First-principles data

Calculations on AlB2-type VB2 (P6/mmm) with r²SCAN yield a ΔE$_f$ of -0.77 eV atom⁻¹. In the lab, it shows a formation enthalpy of -203.7 kJ/mol (298 K, phase equilibria). Calculations on Ta (Im$\bar{3}$m, cubic) with HSE06+D3 yield an incompressibility of 221 GPa. In the lab, Ta (Im-3m) shows a bulk modulus of 191 GPa (bcc).